Benchmark for CsZnSb (P63/mmc)

Lattice constant a. Experiment gives 4.559 Å (single crystal, 100 K, single-crystal X-ray diffraction). Calculations give 4.565 Å with r2SCAN meta-GGA and 4.595 Å with HSE06 hybrid DFT.

Lattice constant c. Measurements give 11.925 Å (single crystal, 100 K, single-crystal X-ray diffraction). Calculations give 12.15 Å with r2SCAN meta-GGA and 12.15 Å with HSE06 hybrid DFT.